beta-CaP2O6: theory against experiment

### Volume
| source | value | notes |
|---|---|---|
| r2SCAN | 12.77 Å³/atom | calculated |
| expt. | 12.71 Å³/atom | diffraction |

### Density
| source | value | notes |
|---|---|---|
| r2SCAN | 2.86 g/cm³ | calculated |
| expt. | 2.872 g/cm³ | monoclinic, crystalline polyphosphate fibre |